Ga4Pb (space group I4/m, No. 87), on the lattice of Al4Pb by DFT-PBEsol (remark: without LO-TO splitting) => highest-frequency Γ mode without LO–TO splitting 146 cm-1
BaZrO3 (space group I4/mcm, No. 140), +1.5% biaxial strain in the (001) plane by DFT-r2SCAN (remark: doubtful; without LO-TO splitting) => highest-frequency Γ mode without LO–TO splitting 780 cm-1; vs expt.: unstrained BaZrO3 (cubic perovskite, Pm-3m): highest zone-centre phonon 520 cm⁻¹ (ceramic, IR spectroscopy)
BaCa3Se4 (space group P4/mmm), at 8 GPa by DFT-r2SCAN (remark: without LO-TO splitting) => highest-frequency Γ mode without LO–TO splitting 276 cm-1
AgCu2AsTe4 (space group I-42m, No. 121), -1.6% biaxial strain in the (001) plane by DFT-r2SCAN (remark: without LO-TO splitting) => highest-frequency Γ mode without LO–TO splitting 196 cm-1
TaIn3 (space group I4/mmm, No. 139) by optB88-vdW (remark: without LO-TO splitting) => highest-frequency Γ mode without LO–TO splitting 157 cm-1
TiAuIn (space group F-43m) by DFT-r2SCAN (remark: without LO-TO splitting) => highest-frequency Γ mode without LO–TO splitting 198 cm-1
palmierite-type Ba3Nb2O8 by MACE-MPA-0 (machine-learned potential) (remark: without LO-TO splitting) => highest-frequency Γ mode without LO–TO splitting 811 cm-1
Ga2Al2P3Sb (space group C2), on the lattice of Ga2Al2As3Sb by DFT-HSE06 (remark: without LO-TO splitting) => highest-frequency Γ mode without LO–TO splitting 385 cm-1
NbNiGe (space group P4/nmm, No. 129) by DFT-PBEsol (remark: without LO-TO splitting) => highest-frequency Γ mode without LO–TO splitting 302 cm-1
ordered In0.4Ga0.6N (space group I-4m2, No. 119) by GFN1-xTB (tight binding) (remark: without LO-TO splitting) => highest-frequency Γ mode without LO–TO splitting 482 cm-1
SnCSi (space group Imm2), +2.4% biaxial strain in the (001) plane by DFT-PBEsol (remark: without LO-TO splitting) => highest-frequency Γ mode without LO–TO splitting 575 cm-1
ordered CdS0.8Te0.2 (space group I-4m2, No. 119) by DFT-PBEsol (remark: without LO-TO splitting) => highest-frequency Γ mode without LO–TO splitting 274 cm-1